With SG4, we obtain for GaB$_{4}$As$_{3}$PSb [P1, no. 1] (-0.8% [100] uniaxial strain) an average volume per atom of 15.3 Å3/atom.
With DFT-PBEsol, we obtain for ScBiAl$_{2}$O$_{6}$ [R3, no. 146] an average volume per atom of 10.4 Å3/atom.
Experiment gives CaMg2Sb2 (P-3m1) a volume of 28.51 Å³/atom (diffraction). Calculations on CaMg$_{2}$Sb$_{2}$ [P-3m1, no. 164] with DFT (r2SCAN) yield an average volume per atom of 28.5 Å3/atom.
Calculations on Sr$_{4}$Cd [Pm-3m, no. 221] with DFT (LDA) yield an average volume per atom of 47.9 Å3/atom.
In the lab, Tl2Te (C2/c) shows a volume of 32.68 Å³/atom (293 K, diffraction). Calculations on Tl$_{2}$Te [P-3m1, no. 164] with DFT (r2SCAN) yield an average volume per atom of 36.3 Å3/atom.
Experimentally, NbCo2 (Fd-3m) has a volume of 12.95 Å³/atom (diffraction). With PET-OMat-S (machine-learned potential), we obtain for NbCo$_{2}$ [Immm, no. 71] an average volume per atom of 13.1 Å3/atom.
With r2SCAN+D3(BJ)-ATM+SOC, we obtain for Rb2ScInI2Br4 [P-1] an average volume per atom of 38.4 Å3/atom.
Calculations on Ca$_{4}$N$_{2}$HI [R-3m, no. 166] with PBE0+SOC yield an average volume per atom of 19.4 Å3/atom.
In experiments on unstrained BaNiO3 (P63mc), the volume is 13.20 Å³/atom (diffraction). With DFT (r2SCAN), we obtain for BaNiO₃ (barium nickelate) [P6₃mc] ((0001) plane strained biaxially by -1%) (remark: doubtful) an average volume per atom of 13.0 Å3/atom.
Calculations on Ti$_{2}$Si$_{3}$C$_{5}$ [R3m, no. 160] with DFT-PBEsol yield an average volume per atom of 11.3 Å3/atom.
Calculations on Ag2Ni3Sn2 [R-3m] with r2SCAN+rVV10 yield an average volume per atom of 15.5 Å3/atom.
With DFT (r2SCAN), we obtain for L12 NbRu$_{3}$ [Pm-3m, no. 221] ((111) in-plane biaxial strain of -2.4%) an average volume per atom of 14.0 Å3/atom.
With PET-OMat-S (machine-learned potential), we obtain for Sc$_{2}$ZrGaC [P4/mmm, no. 123] an average volume per atom of 18.0 Å3/atom.
With MS1, we obtain for ErAu$_{5}$ [F-43m, no. 216] an average volume per atom of 18.8 Å3/atom.
When unstrained SnO2 (P42/mnm) is measured, the volume is 11.92 Å³/atom (diffraction). With PET-OMat-S+D3(BJ) (machine-learned potential), we obtain for rutile SnO2 [P42/mnm] (-1.2% biaxial strain in the (100) plane) an average volume per atom of 12.3 Å3/atom.
Calculations on YCuOSe [P4/nmm, no. 129] (at a pressure of 10 GPa) with N12 yield an average volume per atom of 14.3 Å3/atom.